Simulation summary

- Hf3ZrN4 [Imm2], (100) surface, 6.2 Å film: DFT (PBE) DOS within ~0.2 eV of EF 0.610 states/eV per atom
- indium(I) bromide (InBr) [Cmcm], sheet, N = 2 layers: PBE0@PBE calculated bandgap 2.6 eV; vs experimental value: InBr (Cmcm): band gap = 2.13 eV (an indirect exciton gap, at 2 K, by wavelength-modulated absorption, on a single crystal)
- SnGe4Si [P3m1]: DFT (PBE) lattice parameter along the a axis 4.146 Å, c lattice constant 10.16 Å
- MgCd2ZnS2O2 [Amm2], neutral Cd vacancy, 32-atom cell, from the pure elements: PW91 (remark: doubtful: it includes the strain energy of another functional's geometry) formation enthalpy 4.7 eV
- GaAl5P4Sb2 [P1], S substituting for Sb (next to 4 Al), 1 in 4: vdW-DF-cx calculated maximum gap around the Fermi energy 0.736 eV, calculated occupied-unoccupied gap 0.000 eV
- rock-salt ZnO [Fm-3m], (110) surface, 6.0 Å film: DFT (PBE) electron affinity χ 5.1 eV; vs experimental value: ZnO (P63mc): electron affinity = 4.35 eV (approximate)
- ordered Ge0.5Si0.5O2 [P2_1], neutral V(Si) defect, periodic cell with 24 atoms: HSE06@PBE (remark: doubtful) calculated maximum gap around the Fermi energy 2.445 eV
- C15 YIr2 [Fd-3m], neutral Ir-on-Y antisite, 24-atom cell: r2SCAN meta-GGA average outward displacement of the defect's nearest neighbors -0.061 Å, maximum atomic displacement in the host lattice 0.241 Å
- chalcopyrite BeSnAs2(110) surface [I-42d], film thickness 7.9 Å: r²SCAN+rVV10 electron affinity χ 4.5 eV
- TaMoTe4 [P-6m2], neutral Te vacancy (next to 3 Mo), 24-atom cell, from the pure elements: rev-vdW-DF2 formation enthalpy 3.1 eV
- SrBiTe2F, sheet: HSE06 hybrid DFT (remark: doubtful: the k-mesh, or the interpolation on it, may be too coarse) IP 5.5 eV
- NbMo2(100) surface [Fmmm], film thickness 6.4 Å: WC DOS within ~0.2 eV of EF 1.408 states/eV per atom